Computed values

formula; symmetry; system; theory; remark; mean atomic volume [A^3/atom]; experiment
NbRu₂IrO₈; Cmm2; ε_[001] = +2%, uniaxial; SevenNet-l3i5 (machine-learned potential); -; 11; -
MnFePtNi; Pmmm; -; LDA; doubtful; 12; -
CoVO4; Cmmm; -; LDA; -; 9; -
AgCuAl₂; R3m; -; EAM (force field); -; 16; -
Pb₂ZrTiO₆; Amm2; -; MACE-MPA-0 (machine-learned potential); doubtful: it relaxed to a cell whose proportions differ from the given one's by over 8%; 15; -
Pb2WMoO8; I-4; -1.5% biaxial strain in the (100) plane; PET-OMat-S (machine-learned potential); -; 15; -
hexagonal close-packed Zn; -; -; GGA-PBEsol; -; 14; volume 15.21 Å³/atom (diffraction)
In₄BrClI₂; Cm; -; PET-OMat-S (machine-learned potential); -; 36; -